K2HgO2 in I4/mmm, no. 139 by DFT-PBE => volume per atom 22.6 Å^3/atom [expt.: volume = 21.47 Å³/atom (diffraction)]
Mn3Fe3GaBi in P-6m2, no. 187 by PET-OMat-S (machine-learned potential) => volume per atom 13.7 Å^3/atom
Nb3TaO8 in C222, no. 21 by revPBE (remark: doubtful) => near-Fermi-level density of states (DOS, window half-width ≈ 0.4 eV) 0.211 states/eV per atom
B2 RuTi in Pm-3m, no. 221 by DFT-PBEsol => C44 93.74 GPa, VRH Poisson's ratio 0.287, polycrystalline longitudinal sound velocity 6.675 km s⁻¹, transverse sound velocity vt of the polycrystalline aggregate 3.647 km s⁻¹, Debye temperature (elastic) 500.8 K
In4GaSb5 in Imm2, no. 44 by DFT (r2SCAN) (remark: doubtful: it includes the strain energy of another functional's geometry) => enthalpy of formation -0.23 eV/atom
10H-ZnS, (10-10) biaxial strain, ε∥ = +3%, ε⊥ = 0 by PET-OMat-S (machine-learned potential) => strain energy Es 17.32 meV atom⁻¹, average of the two in-plane principal stresses (tension taken as positive) 4.280 GPa
MnAs in F-43m by optB88-vdW => volume per atom 22.0 Å^3/atom [expt.: MnAs (Pnma): volume = 16.73 Å³/atom (diffraction)]
cubic Laves phase LuAl2 by PET-OMat-S (machine-learned potential) (remark: without LO-TO splitting) => highest Γ-point phonon frequency 412 cm^-1
SbP4TaO10 in Pc, no. 7, -1.5% equibiaxial strain in (010) by DFT-PBE => maximum first-shell O–neighbour separation r_max 2.074 Å, strain perpendicular to the (010) plane 1.716 %
MnS2 in Pa-3 by DFT (LDA) => magnetic moment per atom 0.33 μ_B/atom
Cs2SiF6 in Fm-3m, no. 225 by DFT (LDA) => conduction-band effective mass 0.48 m0
HfTi2MoN4 in P4/mmm, no. 123 by MACE-MPA-0 (machine-learned potential) (remark: without LO-TO splitting) => highest Γ-point phonon frequency 527 cm^-1
MgSiN2 in P3m1, no. 156 by HSEsol => calculated direct gap Eg,dir 2.852 eV [expt.: MgSiN2 (Pna21): smallest direct gap = 6.35 eV (film, optical transmittance)]
Cs3CoF6 in Fm-3m, no. 225 by DFT-PBE (remark: not the ground state) => calculated electronic band gap 0.00 eV
InGaSe2 in R3m, no. 160 by r2SCAN+D3(BJ) => a 3.880 Å, lattice constant c 24.71 Å, crystal density 5.295 g/cm^3, mean nearest-neighbor separation 2.555 Å, shortest center-to-vertex distance in the In coordination polyhedron 2.612 Å, maximum first-shell In–neighbour separation r_max 2.613 Å
ScGaBN3 in Cm, no. 8 by MACE-MPA-0 (machine-learned potential) (remark: without LO-TO splitting) => highest Γ-point phonon frequency 797 cm^-1
MgCdZn2S4 in Pm, no. 6 by DFT-PBEsol => volume per atom 21.4 Å^3/atom
ZrSiO4 in P2 by HSE06@PBE => calculated direct gap Eg,dir 6.721 eV
B1 SrO by DFT-PBEsol => volume per atom 16.8 Å^3/atom [expt.: volume = 17.18 Å³/atom (diffraction)]
cubic HfB by DFT-PBEsol => bulk modulus K 182 GPa
GeZnO2 in P4mm by PBE0 => calculated electronic band gap 3.23 eV
BAlN2 in P-4m2, no. 115 by DFT (LDA) => calculated electronic band gap 2.99 eV
Li2VNbO6 in P4/m, no. 83 by DFT-PBEsol => C13 66.72 GPa, C33 455.4 GPa, C44 77.78 GPa, VRH Poisson's ratio 0.226, polycrystalline longitudinal sound velocity 8.601 km s⁻¹, transverse sound velocity vt of the polycrystalline aggregate 5.118 km s⁻¹
ZrSi2N4 in I-42d, no. 122 by DFT (LDA) => volume per atom 10.2 Å^3/atom